First-principles data

Pd₃NiZr₃As₄ [Pm, monoclinic] / r²SCAN / modulus of elasticity in shear: 58.6 GPa / Young's modulus E: 154 GPa / Poisson coefficient: 0.31 / volumetric mass density: 8.07 g cm⁻³ / inverse volume compressibility: 135 GPa / elastic anisotropy index Aᵁ: 0.17
Sc3WFe8 [R3m] / r²SCAN / modulus of elasticity in shear: 84.8 GPa / Young's modulus E: 211 GPa / Poisson coefficient: 0.24 / volumetric mass density: 7.54 g cm⁻³ / inverse volume compressibility: 137 GPa / elastic anisotropy index Aᵁ: 0.13
SnI₂O₆F₂ [P2₁, monoclinic] / r2SCAN+rVV10 / modulus of elasticity in shear: 22.9 GPa / Young's modulus E: 58.0 GPa / Poisson coefficient: 0.27 / volumetric mass density: 5.28 g cm⁻³ / inverse volume compressibility: 40.2 GPa / elastic anisotropy index Aᵁ: 1.6
ZnGeS₃O₁₂ [R3c, rhombohedral] / r²SCAN / modulus of elasticity in shear: 40.2 GPa / Young's modulus E: 102 GPa / Poisson coefficient: 0.27 / volumetric mass density: 3.33 g cm⁻³ / inverse volume compressibility: 64.4 GPa / elastic anisotropy index Aᵁ: 1.4
Pd₆Si₅ [P2₁/m, monoclinic] / r²SCAN / modulus of elasticity in shear: 57.3 GPa / Young's modulus E: 154 GPa / Poisson coefficient: 0.34 / volumetric mass density: 7.86 g cm⁻³ / inverse volume compressibility: 154 GPa / elastic anisotropy index Aᵁ: 1.8
RuCuO₃ [Im-3, cubic] / r²SCAN / modulus of elasticity in shear: 90.5 GPa / Young's modulus E: 242 GPa / Poisson coefficient: 0.33 / volumetric mass density: 7.05 g cm⁻³ / inverse volume compressibility: 243 GPa / elastic anisotropy index Aᵁ: 0.50
AuGe₂ [C2/c, monoclinic] / r²SCAN / modulus of elasticity in shear: 16.0 GPa / Young's modulus E: 44.5 GPa / Poisson coefficient: 0.39 / volumetric mass density: 8.44 g cm⁻³ / inverse volume compressibility: 58.4 GPa / elastic anisotropy index Aᵁ: 3.1
Gd2Ni2Al [Immm] / r²SCAN / modulus of elasticity in shear: 34.5 GPa / Young's modulus E: 92.0 GPa / Poisson coefficient: 0.33 / volumetric mass density: 8.05 g cm⁻³ / inverse volume compressibility: 90.6 GPa / elastic anisotropy index Aᵁ: 0.54
AlPdSc₂ [P4/mmm, tetragonal] / r²SCAN / modulus of elasticity in shear: 44.8 GPa / Young's modulus E: 117 GPa / Poisson coefficient: 0.30 / volumetric mass density: 4.99 g cm⁻³ / inverse volume compressibility: 97.3 GPa / elastic anisotropy index Aᵁ: 1.0
Ba₄Sb₃ [I-43d, cubic] / r2SCAN+rVV10 / modulus of elasticity in shear: 15.5 GPa / Young's modulus E: 39.8 GPa / Poisson coefficient: 0.28 / volumetric mass density: 5.33 g cm⁻³ / inverse volume compressibility: 30.6 GPa / elastic anisotropy index Aᵁ: 0.47
FeVB₄ [P6/mmm, hexagonal] / r²SCAN / modulus of elasticity in shear: 164 GPa / Young's modulus E: 398 GPa / Poisson coefficient: 0.21 / volumetric mass density: 5.41 g cm⁻³ / inverse volume compressibility: 208 GPa / elastic anisotropy index Aᵁ: 1.0
PtRh₄Ti₅ [P4/mmm, tetragonal] / r²SCAN / modulus of elasticity in shear: 65.3 GPa / Young's modulus E: 176 GPa / Poisson coefficient: 0.35 / volumetric mass density: 9.42 g cm⁻³ / inverse volume compressibility: 194 GPa / elastic anisotropy index Aᵁ: 0.26
Zn₁₅Ni [P-6m2, hexagonal] / r²SCAN / modulus of elasticity in shear: 51.4 GPa / Young's modulus E: 132 GPa / Poisson coefficient: 0.29 / volumetric mass density: 7.92 g cm⁻³ / inverse volume compressibility: 105 GPa / elastic anisotropy index Aᵁ: 0.28
Pd₆Sr₂BAs [R-3m, rhombohedral] / r²SCAN / modulus of elasticity in shear: 32.9 GPa / Young's modulus E: 89.3 GPa / Poisson coefficient: 0.36 / volumetric mass density: 8.06 g cm⁻³ / inverse volume compressibility: 105 GPa / elastic anisotropy index Aᵁ: 0.74
Ba2Zn4SnSi3 [P4mm] / r²SCAN / modulus of elasticity in shear: 40.8 GPa / Young's modulus E: 100 GPa / Poisson coefficient: 0.23 / volumetric mass density: 5.64 g cm⁻³ / inverse volume compressibility: 60.8 GPa / elastic anisotropy index Aᵁ: 0.10
BiSnAs₂ [R-3m, rhombohedral] / r2SCAN+rVV10 / modulus of elasticity in shear: 36.2 GPa / Young's modulus E: 93.1 GPa / Poisson coefficient: 0.29 / volumetric mass density: 7.95 g cm⁻³ / inverse volume compressibility: 72.6 GPa / elastic anisotropy index Aᵁ: 1.4
SrMn₂P₂O₈ [P-1, triclinic] / r2SCAN+U / modulus of elasticity in shear: 29.7 GPa / Young's modulus E: 79.7 GPa / Poisson coefficient: 0.34 / volumetric mass density: 3.74 g cm⁻³ / inverse volume compressibility: 83.4 GPa / elastic anisotropy index Aᵁ: 1.3
Y2CuZn3Al4 [P-4m2] / r²SCAN / modulus of elasticity in shear: 47.1 GPa / Young's modulus E: 120 GPa / Poisson coefficient: 0.27 / volumetric mass density: 5.04 g cm⁻³ / inverse volume compressibility: 88.8 GPa / elastic anisotropy index Aᵁ: 0.17
Ni₄YP₂ [P4₂/mnm, tetragonal] / r²SCAN / modulus of elasticity in shear: 84.9 GPa / Young's modulus E: 220 GPa / Poisson coefficient: 0.30 / volumetric mass density: 7.19 g cm⁻³ / inverse volume compressibility: 182 GPa / elastic anisotropy index Aᵁ: 0.18
SrNiS₂O₈ [R-3, rhombohedral] / r2SCAN+U / modulus of elasticity in shear: 43.3 GPa / Young's modulus E: 107 GPa / Poisson coefficient: 0.24 / volumetric mass density: 4.04 g cm⁻³ / inverse volume compressibility: 66.6 GPa / elastic anisotropy index Aᵁ: 0.53
Pd₂Ba₂Ge [Fdd2, orthorhombic] / r²SCAN / modulus of elasticity in shear: 17.8 GPa / Young's modulus E: 47.6 GPa / Poisson coefficient: 0.34 / volumetric mass density: 7.08 g cm⁻³ / inverse volume compressibility: 46.9 GPa / elastic anisotropy index Aᵁ: 0.52
AlLuO₃ [Imma, orthorhombic] / r²SCAN / modulus of elasticity in shear: 108 GPa / Young's modulus E: 277 GPa / Poisson coefficient: 0.28 / volumetric mass density: 8.37 g cm⁻³ / inverse volume compressibility: 207 GPa / elastic anisotropy index Aᵁ: 0.42 [experiment: AlLuO3 (perovskite, Pnma): density = 8.34 g/cm³ (single crystal)]
ZnLa₃ [P4/mmm, tetragonal] / r²SCAN / modulus of elasticity in shear: 22.3 GPa / Young's modulus E: 54.9 GPa / Poisson coefficient: 0.23 / volumetric mass density: 6.17 g cm⁻³ / inverse volume compressibility: 33.6 GPa / elastic anisotropy index Aᵁ: 0.59
Pt2PdSn [P4/mmm] / r²SCAN / modulus of elasticity in shear: 71.6 GPa / Young's modulus E: 192 GPa / Poisson coefficient: 0.34 / volumetric mass density: 15.8 g cm⁻³ / inverse volume compressibility: 204 GPa / elastic anisotropy index Aᵁ: 0.16
PdRhMg₄ [P4/mmm, tetragonal] / r²SCAN / modulus of elasticity in shear: 41.5 GPa / Young's modulus E: 104 GPa / Poisson coefficient: 0.25 / volumetric mass density: 4.89 g cm⁻³ / inverse volume compressibility: 64.1 GPa / elastic anisotropy index Aᵁ: 1.7
TiIn₃Y₃Se₈ [R-3m, rhombohedral] / r2SCAN+rVV10 / modulus of elasticity in shear: 26.0 GPa / Young's modulus E: 62.9 GPa / Poisson coefficient: 0.21 / volumetric mass density: 5.11 g cm⁻³ / inverse volume compressibility: 35.7 GPa / elastic anisotropy index Aᵁ: 0.56
C₁₆H₁₄CdN₄O₂Se₂ [P2₁/c, monoclinic] / r2SCAN+rVV10 / modulus of elasticity in shear: 5.1 GPa / Young's modulus E: 13.2 GPa / Poisson coefficient: 0.31 / volumetric mass density: 2.08 g cm⁻³ / inverse volume compressibility: 10.1 GPa / elastic anisotropy index Aᵁ: 5.5
Ni₃La₄Ge [Pmm2, orthorhombic] / r²SCAN / modulus of elasticity in shear: 16.4 GPa / Young's modulus E: 45.1 GPa / Poisson coefficient: 0.37 / volumetric mass density: 7.07 g cm⁻³ / inverse volume compressibility: 59.2 GPa / elastic anisotropy index Aᵁ: 1.4
Sr₂N [Fd-3m, cubic] / r2SCAN+rVV10 / modulus of elasticity in shear: 18.2 GPa / Young's modulus E: 46.7 GPa / Poisson coefficient: 0.28 / volumetric mass density: 3.70 g cm⁻³ / inverse volume compressibility: 35.2 GPa / elastic anisotropy index Aᵁ: 0.95 [experiment: Sr2N (R-3m): density = 3.547 g/cm³ (X-ray), bulk modulus = 33 GPa (synchrotron powder XRD in a diamond-anvil cell at room temperature)]
Y₆As₂P₃S [C2/m, monoclinic] / r²SCAN / modulus of elasticity in shear: 62.9 GPa / Young's modulus E: 153 GPa / Poisson coefficient: 0.21 / volumetric mass density: 4.82 g cm⁻³ / inverse volume compressibility: 88.9 GPa / elastic anisotropy index Aᵁ: 0.40
Ba3SrMg4 [P4/mmm] / r²SCAN / modulus of elasticity in shear: 11.4 GPa / Young's modulus E: 28.0 GPa / Poisson coefficient: 0.23 / volumetric mass density: 3.04 g cm⁻³ / inverse volume compressibility: 17.4 GPa / elastic anisotropy index Aᵁ: 2.0
IrRhCa₂O₆ [C2/m, monoclinic] / r²SCAN / modulus of elasticity in shear: 85.4 GPa / Young's modulus E: 220 GPa / Poisson coefficient: 0.29 / volumetric mass density: 6.98 g cm⁻³ / inverse volume compressibility: 173 GPa / elastic anisotropy index Aᵁ: 0.63